Crystal, Space group, Case, observed, Functional, Remark, Result
lucabindiite (As4ClKO6), -, -, -, PBEsol, doubtful: it includes the strain energy of another functional's geometry, formation energy per atom -1.35 eV per atom
rutile MgF2, P42/mnm, on the lattice of FeF2, "unstrained MgF2 (P42/mnm): C33 205.3 GPa (298 K, ultrasonic pulse superposition); unstrained MgF2 (tetragonal, P42/mnm): C44 56.4 GPa (single crystal, 298 K)", PBEsol, -, c33 129.5 GPa; c44 47.22 GPa
As2MnO6, P-31m, -, -, HSE06, -, net spin moment 0.56 μB/atom
GePb3C3Sn, Pmm2, -0.75% uniaxial strain along [100], -, r2SCAN, -, electronic DOS in a window of about ±0.2 eV centered on the Fermi energy 0.161 states/eV per atom; longitudinal stress in uniaxial tension (+) or compression (−) -0.873 GPa
AuCuSn2, R-3, "+2% biaxial strain in the (0001) plane, other dimensions held", -, LDA, -, electronic DOS in a window of about ±0.4 eV centered on the Fermi energy 0.338 states/eV per atom; elastic strain energy 9.599 meV/atom; average in-plane stress (σ_xx + σ_yy)/2 (tensile > 0) 3.879 GPa
ScAl3O6, R3, -, -, PBEsol, -, a 4.921 angstrom; c lattice constant 13.22 angstrom; theoretical density 3.986 g/cm^3; mean NN distance 1.888 angstrom; shortest O nearest-neighbour distance 1.861 angstrom; largest O–ligand distance in the first coordination shell 2.202 angstrom
zinc-blende ZnS, F-43m, at 2 GPa, ZnS (F-43m) at ambient pressure: volume 19.78 Å³/atom (diffraction), Stillinger-Weber (force field), -, volume 19.3 Å^3/atom
GeMg2N4Si, Pc, -, -, HSE06@PBE, -, computed VBM–CBM gap 4.84 eV
C3TaTiV, I4mm, (001)-plane biaxial strain: +0.8%, -, PBE, -, electronic DOS in a window of about ±0.2 eV centered on the Fermi energy 0.441 states/eV per atom; elastic strain energy 2.824 meV/atom; average in-plane stress (σ_xx + σ_yy)/2 (tensile > 0) 5.304 GPa
Sb4S3Te3, -, "sheet, +2% biaxial strain in its plane", -, HSEsol, doubtful, ionization potential 6.41 eV
Cu4Ge2Hf3, P-62m, -, -, LDA, -, volume 14.7 Å^3/atom
fluorite titanium(IV) oxide, -, -, TiO2 (phase not stated): formation enthalpy -944.7 kJ/mol (298 K), r2SCAN, doubtful: it includes the strain energy of another functional's geometry, formation energy per atom -3.09 eV per atom
Pd (palladium), -, -, "bulk modulus 195 GPa (fcc, 0 K)", LDA, -, B_0 228 GPa
beta′-AuZn, -, -, "bulk modulus 138.4 GPa (single crystal, from measured elastic constants)", PBEsol, -, B_0 143 GPa
YScO3 (yttrium orthoscandate), R-3c, in the BiScO3 lattice, YScO3 (amorphous): band gap 6.0 eV (film), HSE06, -, computed VBM–CBM gap 5.18 eV
Cs2AgBiI6, P4/mmm, -, -, PBEsol, -, electronic DOS in a window of about ±0.2 eV centered on the Fermi energy 0.149 states/eV per atom